First-principles data

formula	symmetry	system	method	remark	volume [A^3/atom]	expt.
Ta3VO10	Pm	at 8 GPa	DFT (PBEsol)	-	11.2	-
zinc blende OZn	-	-	LDA+U	-	10.7	OZn (P63mc): volume = 11.90 Å³/atom (298 K, diffraction)
GdY4Zn5	P4/mmm	-	PBE+U	-	23.1	-
B2 RuSc	Pm$\bar{3}$m, cubic	+1% equibiaxial strain in (111)	PET-OMAD-S (machine-learned potential)	-	16.0	unstrained RuSc (Pm-3m): volume = 16.43 Å³/atom (diffraction)
theta-Ni2Si	P63/mmc	-	PET-OMat-S (machine-learned potential)	-	10.9	volume = 10.51 Å³/atom (diffraction)
rhombohedral ordered Ge$_{0.3}$Si$_{0.7}$	R3m, rhombohedral	-	GFN1-xTB (tight binding)	-	22.6	-
CdZnSn2O6	R3	-1.5% uniaxial strain along [11-20]	PET-OMAD-S (machine-learned potential)	-	12.1	-
GaAlIn2SSe3	P3m1	under uniaxial strain of +0.8% in the [1-100] direction	PET-MAD-S 1.6+D3(BJ) (machine-learned potential)	-	26.2	-
hexagonal InLa$_{2}$	P6$_{3}$/mmc, hexagonal	+2% equibiaxial strain in (0001)	DFT (PBEsol)	-	31.8	-
Pb2SnS2Se	Imm2	-	MACE-MPA-0 (machine-learned potential)	-	27.6	-
chalcopyrite CuInS$_{2}$	I$\bar{4}$2d, tetragonal	-	PET-MAD-S 1.6+D3(BJ) (machine-learned potential)	-	20.9	volume = 21.22 Å³/atom (diffraction)
tetragonal BaO$_{6}$SrTi$_{2}$	I4mm, tetragonal	-	rigid-ion Morse (force field)	doubtful	12.5	-
orthorhombic GeRh	Pnma, orthorhombic	+0.8% [100] uniaxial strain	r2SCAN meta-GGA	-	15.1	unstrained GeRh (Pnma): volume = 15.01 Å³/atom (diffraction)
monoclinic Al$_{4}$GaN$_{6}$Sc	Cm, monoclinic	-	DFT (PBEsol)	-	11.1	-
cubic NiPdSi	F$\bar{4}$3m, cubic	-	DFT (PBE)	-	14.6	-
monoclinic InSbTe$_{3}$	Cm, monoclinic	at p = 0.5 GPa	DFT (PBEsol)	-	35.3	-